- strontium lead oxide (Sr3PbO4) in Fmm2, #42: DFT (r2SCAN) calculated band gap 2.9 eV
- MgGe3Te4 in R-3m, #166: hybrid DFT (HSE06) calculated band gap 0.6 eV
- pyrochlore neodymium zirconium oxide: hybrid DFT (HSE06) (remark: 4f levels left out) calculated band gap 5.1 eV
- Na2CaNb4O8 in P-62m: hybrid DFT (HSE06) calculated band gap 2.1 eV
- sodium tantalum niobium oxide (Na3TaNb2O6) in P63/mmc, #194: hybrid DFT (HSE06) calculated band gap 2.1 eV
- pyrite-type SiN2: hybrid DFT (HSE06) calculated band gap 6.7 eV
- molybdenum(IV) telluride in P63/mmc, #194: HSE06+D3 calculated band gap 0.9 eV; vs expt.: band gap = 0.83 eV (2H hexagonal)
- sodium lanthanum bismuth selenide (NaLa2BiSe2) in P-3m1, #164: hybrid DFT (HSE06) (remark: without spin-orbit coupling) calculated band gap 0.3 eV
- β-SnS in Cmcm: HSE06 with spin-orbit coupling calculated band gap 0.6 eV; vs expt.: SnS (orthorhombic, Pnma): band gap = 1.09 eV (300 K)
- SnGe2I6 in R-3, #148: hybrid DFT (HSE06) calculated band gap 2.5 eV
- Dy6MoO12 in P21/c: DFT (r2SCAN) (remark: 4f levels left out) calculated band gap 2.4 eV
- sodium lutetium magnesium sulfide (NaLuMg6S8) in P-3m1, #164: hybrid DFT (HSE06) calculated band gap 3.8 eV